Within r²SCAN+rVV10, Ca2PCl in R-3m is found to have a computed min. direct gap of 2.02 eV.
Within r²SCAN, Ta₄CrB₃ in I4/mcm is found to have a mass density of 13.68 g cm⁻³, an energy of cohesion of 7.40 eV per atom and a Fermi-level density of states of 0.285 per eV per atom.
Ac₂PtSi in Fm3̄m was studied in r²SCAN, where its net magnetization equals 0.0 μ_B/atom.
Within r²SCAN, tetragonal Sr₂MgMoO₆ is found to have a mean atomic volume of 12 Å³/atom. When Sr2MgMoO6 (P-1) is measured, the volume is 12.27 Å³/atom (diffraction).
Within r²SCAN, KSr₂NbS₅ in I4/mcm is found to have a computed electronic band gap of 0.9 eV.
Within r²SCAN linear response, NiZr₄S₈ in P3m1 (transition: Néel) is found to have a θCW (linear response) of -14 K.
Within r²SCAN, BaFe₂OSe₂ in P4/mmm is found to have a highest magnetic moment on any atom of 3.20 μ_B, a magnetization of 0.00 T and a magnetic energy difference ΔE = E_other − EFM (lowest-energy other order) of -34 meV per magnetic atom. When BaFe2OSe2 (Pmmn) is measured, the ordered moment is 3.39 μB (for Fe, 2 K, neutron powder diffraction).
Within r²SCAN, Li₅In in C2/m is found to have a ΔEf of -0.2 eV per atom.
Within r²SCANh, Tl₂TiGe₃O₉ in P6₃/m is found to have a computed electronic band gap of 3.9 eV.
Ba₈LaFe in P3̄m1 was studied in r²SCAN, where its highest magnetic moment on any atom equals 2.94 μ_B and its Fermi-level spin polarization magnitude equals 39 %.
Within r²SCAN+rVV10, TlSn₂IrS₆ in C2/m is found to have a mass density of 5.32 g cm⁻³, a signed distance to the hull of all other phases (positive above) of -46 meV atom⁻¹ and an energy of cohesion of 4.11 eV per atom.
MnFeO3 in R3 was studied in r²SCAN, where its ΔEf equals -1.9 eV per atom.
Y₂CrMoO₆ in P2₁/c was studied in r²SCAN, where its mass density equals 6.06 g cm⁻³, its signed distance to the hull of all other phases (positive above) equals 80 meV atom⁻¹ and its energy of cohesion equals 6.44 eV per atom.
Within HSE, Cr₃O₈ in P1̄ is found to have a computed electronic band gap of 2.3 eV.
KTlPb2S3 in C2/m was studied in r²SCAN+rVV10, where its mean atomic volume equals 29 Å³/atom.
Within r²SCAN+U+rVV10, LiMnRuBr6 in P312 is found to have a signed distance to the hull of all other phases (positive above) of 9 meV atom⁻¹.
(POCl₃)(P₄O₉) in R3m was studied in r²SCAN+D4, where its net magnetization equals 0.0 μ_B/atom.
Within r²SCAN, NiAs₂O₆ in P3̄1m is found to have a mean atomic volume of 10 Å³/atom.
Within r²SCAN, YAs₂P₃ in P2₁/m is found to have a mean atomic volume of 22 Å³/atom.
Within r²SCAN+U, NaCuFeF₆ in Pc is found to have a net magnetization of 0.4 μ_B/atom.
Within r²SCAN, NpIrPtGaSi in Cmme is found to have a mass density of 13.40 g cm⁻³, an energy of cohesion of 5.84 eV per atom and a Fermi-level density of states of 0.505 per eV per atom.
SbAsBr₅F₃ in P1̄ was studied in r²SCAN+D4, where its computed electronic band gap equals 1.2 eV.
Pt₂Te₃ in R3̄m (non-spin-polarized) was studied in optB86b-vdW, where its ΔEf equals -0.3 eV per atom.
Within PBEsol+DMFT at 600 K with a fixed double counting, paramagnetic, YFe₂AsN in Cmcm (double counting: fixed, kelvin: 600) is found to have a charge gap of the paramagnetic DMFT solution of 0.0 eV, a DMFT mass enhancement of 2.5, an electronic specific heat coefficient γ per formula unit from dynamical mean-field theory of 26.3 mJ/(mol K²), a maximum single-axis long-lived local moment of the paramagnetic phase from DMFT of 1.3 μ_B and a maximum instantaneous local moment along a single axis (DMFT) of 2.15 μ_B.